Computed values

When the (010) surface of marcasite-type OsP2 (Pnnm) (17.7 Å film) is calculated with PET-OMAD-S (machine-learned potential), the specific surface energy is 2.05 J m⁻².
When the point defect Sn_{Al} (site 7 of 8) in ordered AlSe0.625S0.375 (Pm, No. 6) (substituted fraction x = 1/16) is calculated with PBE+D3(BJ) (remark: doubtful), the substitution energy E_sub is 1.41 eV.
When the AlBN2(11-20) surface (P3m1, No. 156) (4.3 Å thick film) is calculated with vdW-DF, the calculated VBM–CBM gap is 1.90 eV.
When the point defect As_{Te} (next to 1 Hg and 3 Zn) in ordered Hg0.5Zn0.5Te (P3m1, No. 156) (substituted fraction x = 1/18) is calculated with PBEsol, the substitution energy E_sub is 0.86 eV.
We ran r2SCAN on Hf substituting for Ta in Ta (Im-3m) (3.12% Hf) and found that its lattice parameter a is 3.315 Å, its average nearest-neighbor distance at the 8-coordinate dopant site is 2.918 Å and its relative change in volume per atom is 0.629 %.
We ran optB88-vdW on lithium beryllium phosphide (LiBeP) (P4/nmm, No. 129) and found that its calculated VBM–CBM gap is 1.38 eV.
We ran PBEsol on the (010) surface of iridium germanide (IrGe) (Pnma, No. 62) (3.6 Å thick film) and found that its work function Φ is 4.70 eV.
When hafnium vanadium sulfide (HfVS4) (P2/m, No. 10) is calculated with r2SCAN+rVV10, the calculated VBM–CBM gap is 0.00 eV.
We ran MS2 on Cs2IBr (P4/mmm) and found that its average volume per atom is 45.3 Å³/atom.
When B2NP (R3m, No. 160) is calculated with PET-OMAD-S (machine-learned potential), the average volume per atom is 8.7 Å³/atom.
When the (100) surface of PdNiSi2 (P21) (9.0 Å film) is calculated with PBE, the work function Φ is 4.88 eV.
When cadmium thiogallate (Ama2, No. 40) is calculated with PET-MAD-S 1.6 (machine-learned potential), the average volume per atom is 23.0 Å³/atom. Experimentally, CdGa2S4 (I-4) has a volume of 22.37 Å³/atom (diffraction).
We ran PBE on the (010) surface of In3Sn (Cm) (11.0 Å film) (remark: doubtful: it includes the strain energy of another functional's geometry) and found that its specific surface energy is 0.24 J m⁻².
We ran r2SCAN on a neutral H interstitial in TiNbAl6 (C2/m) (24-atom cell, from the pure elements) (remark: doubtful: it includes the strain energy of another functional's geometry) and found that its formation energy is 0.39 eV.
When the (11-20) surface of magnesium cadmium zinc sulfide (Mg2CdZn2S5) (R3m, No. 160) (7.9 Å thick film) is calculated with PBEsol, the average nearest-neighbor distance is 2.329 Å, the film thickness measured between the outermost atomic centers is 6.511 Å and the shortest interatomic distance is 2.241 Å.
We ran PBEsol on the (010) surface of platinum nickel silicide (PtNiSi2) (Pmc21, No. 26) (5.8 Å thick film) and found that its work function Φ is 4.81 eV.